We ran PET-OMAD-S (machine-learned potential) on TaWMoC3 (R3) and found that its volume per atom is 10.6 Å3/atom.

When Na2GeBr2Cl2 (Cmmm) is calculated with revTPSS, the volume per atom is 26.4 Å3/atom.

We ran DFT-PBEsol on Hf3SnO8 (I-42m) and found that its volume per atom is 11.1 Å3/atom.

We ran DFT (r2SCAN) on SrHOI (P63mc) and found that its volume per atom is 22.8 Å3/atom.

When Y2PtN2 (I4/mmm) is calculated with DFT-PBEsol, the volume per atom is 14.7 Å3/atom.

When full-Heusler TiNi2In is calculated with PET-OMat-S (machine-learned potential), the volume per atom is 14.3 Å3/atom.

When SnO2 (Pmn21) is calculated with MACE-MPA-0+D3(BJ) (machine-learned potential), the volume per atom is 11.5 Å3/atom. Experiment gives SnO2 (P42/mnm) a volume of 11.91 Å³/atom (diffraction).

We ran DFT (r2SCAN) on BaAuSi (P-6m2) and found that its volume per atom is 27.2 Å3/atom.

When Sc2ZrPt3 (Immm) is calculated with hybrid DFT (HSE06), the volume per atom is 18.7 Å3/atom.

We ran DFT-PBEsol on Ca3In2O6 (I4/mmm) (P = 6 GPa) and found that its volume per atom is 13.7 Å3/atom.

We ran DFT-PBEsol on SrCo2Ga2 (I4/mmm) and found that its volume per atom is 17.3 Å3/atom.

We ran DFT-PBEsol on Lu2SSeH2 (P-3m1) and found that its volume per atom is 14.4 Å3/atom.

When Ba2ZrTiN4 (P4mm) (-1.2% biaxial strain in the (001) plane) is calculated with DFT (LDA), the volume per atom is 16.1 Å3/atom.

When Sr2Pt3Ge (R-3m) is calculated with hybrid DFT (HSE06), the volume per atom is 20.0 Å3/atom.

When GaAl5P6 (P3m1) is calculated with PET-OMat-S+D3(BJ) (machine-learned potential), the volume per atom is 20.2 Å3/atom.

We ran rVV10 on Hf2SiGeO8 (I-4m2) and found that its volume per atom is 11.5 Å3/atom.

When Ba3Sr4O7 (Immm) (uniaxial strain ε = -1.2% along [001]) is calculated with SevenNet-0 (machine-learned potential), the volume per atom is 19.5 Å3/atom.

We ran DFT-PBEsol on ordered MgSe0.5Te0.5 (I-42d) (P = 6 GPa) and found that its volume per atom is 26.4 Å3/atom.

We ran DFT (r2SCAN) on LaY2Cu (P4mm) and found that its volume per atom is 28.7 Å3/atom.

When aluminum nitride (AlN) is calculated with revTPSS, the volume per atom is 10.5 Å3/atom. Experiment gives it a volume of 10.43 Å³/atom (diffraction).

When Sn3GeO8 (P-4m2) (at 2.5 GPa) is calculated with DFT-PBEsol, the volume per atom is 12.8 Å3/atom.

We ran DFT (r2SCAN) on RhNiCu2 (Fm-3m) and found that its volume per atom is 12.0 Å3/atom.

When magnesium cyanamide (MgCN2) (R-3m) (P = 12 GPa) is calculated with DFT (r2SCAN), the volume per atom is 9.8 Å3/atom.

We ran MACE-MPA-0 (machine-learned potential) on Cd2InBiO6 (R3) and found that its volume per atom is 13.9 Å3/atom.